In₂Ga₃As₂Sb₃ in Imm2, (010) slab, thickness t = 8.6 Å | r2SCAN meta-GGA | CBM depth below vacuum: 4.1 eV
Sc₃Pt₂, (101̄0)-cut slab, approx. thickness 12 Å, Pd instead of the outermost Pt | DFT (PBEsol) | average nearest-neighbor distance ⟨dNN⟩: 2.676 Å | vertical distance between the top and bottom atoms: 10.18 Å | distance from a substituted site to the nearest host atom in the film: 2.611 Å
Hf₄RuRh₃ in I4/mmm, (100) slab, thickness t = 4.5 Å | HISS | calculated band gap Eg: 0.0 eV
BaAgAlGaSn in C2 | BEEF-vdW | DOS within ~0.4 eV of EF: 0.367 states/eV per atom
Fe5Co3B4 in Cm, neutral Co vacancy (next to 4 B, 4 Co and 7 Fe), 36-atom cell | r²SCAN+rVV10 | DOS within ~0.4 eV of EF: 0.518 states/eV per atom | spin polarization near EF: -49.82 % | net spin magnetisation per cell: 45.85 Bohr magnetons | largest single-site spin moment (m_max): 2.812 Bohr magnetons
Ta₄GaTe₃SeS₄ in R3m | PET-MAD-S 1.6 (machine-learned potential) (remark: doubtful: the cell and its end members may not have kept one structure) | ΔH_mix relative to Ta₄GaTe₄S₄ (F4̄3m) and Ta₄GaSe₄S₄ (F4̄3m): 5.425 meV per atom
GaAlS2Se in Cm, Pb substituting for Al, 1 in 6 | r2SCAN meta-GGA | net spin magnetisation per cell: 1 Bohr magnetons | largest single-site spin moment (m_max): 0.224 Bohr magnetons
Co2P2O7 in P21/c | MACE-MPA-0 (machine-learned potential) (remark: not the ground state) | mean atomic volume: 11 Å3/atom; vs experiment: volume 10.95 Å³/atom (diffraction)
CaYAgAl in F4̄3m, (110) slab, thickness t = 10.2 Å | EV93 | work function: 2.9 eV
SnGeSi₁₀ in Pmm2, arsenic at the silicon position (As_Si) (site 7 of 10), 1-in-20 replacement | MACE-MPA-0 (machine-learned potential) | substitution energy E_sub: 0.2 eV
Sc₂Zr₂Fe₂Si₃Ge in Cm | MACE-MPA-0 (machine-learned potential) | speed of sound (shear waves, polycrystal): 3.648 km/s | θD from the mean sound velocity: 476.3 K
ordered Cd₀.₁₂₅Zn₀.₈₇₅S in Pm, arsenic at the sulfur position (As_S) (site 6 of 8), 1-in-16 replacement | r2SCAN meta-GGA | calculated largest spacing between adjacent energy levels near the Fermi level: 1.576 eV | calculated HOMO-LUMO energy gap ΔEHL: 0.000 eV
ordered Ga₀.₈₇₅Al₀.₁₂₅N in P3m1 | DD-RSH-CAM | calculated largest spacing between adjacent energy levels near the Fermi level: 3.932 eV | calculated HOMO-LUMO energy gap ΔEHL: 3.932 eV
Rb₂ZrBr₆ in I4/m, cesium at the rubidium position (Cs_Rb), 1-in-8 replacement | r2SCAN meta-GGA | a-axis lattice constant: 7.606 Å | lattice parameter c: 10.89 Å | average bond length at the dopant site (12 nearest neighbors): 3.858 Å | relative change in mean atomic volume: 0.548 %
Nb₃CN₂ in P6̄m2, fluorine at the nitrogen position (F_N) (site 2 of 3), 1-in-16 replacement | r²SCAN+D3(BJ) | DOS within ~0.4 eV of EF: 0.310 states/eV per atom
SrScIn, (100)-cut slab, ca. 7 Å thick, in the ordered crystal's own setting | HSEsol | work function: 3.4 eV